## B2 LuIr (Pm-3m)
LDA results
spin moment of Ir: 0.00 μB

## post-perovskite calcium iridate
rev-vdW-DF2 results
spin moment of Ir: 0.28 μB

## α-Li2IrO3 (C2/m)
r2SCAN0 results
spin moment of Ir: 0.53 μB
lab value: ordered moment = 0.4 μB (for Ir, 5.9 K, neutron powder diffraction)